[GGA-PBEsol] Na2BrF (space group P4/mmm): volume = 20.6 Å³ per atom
[r²SCAN] rock-salt SrSe (space group Fm-3m), (001) in-plane biaxial strain of +1.5%: volume = 31.7 Å³ per atom; vs measured: unstrained SrSe (Fm-3m): volume = 30.23 Å³/atom (diffraction)
[r²SCAN] Si4GeC3 (space group P-43m): volume = 12.6 Å³ per atom
[r²SCAN] rock-salt CaSe: volume = 26.2 Å³ per atom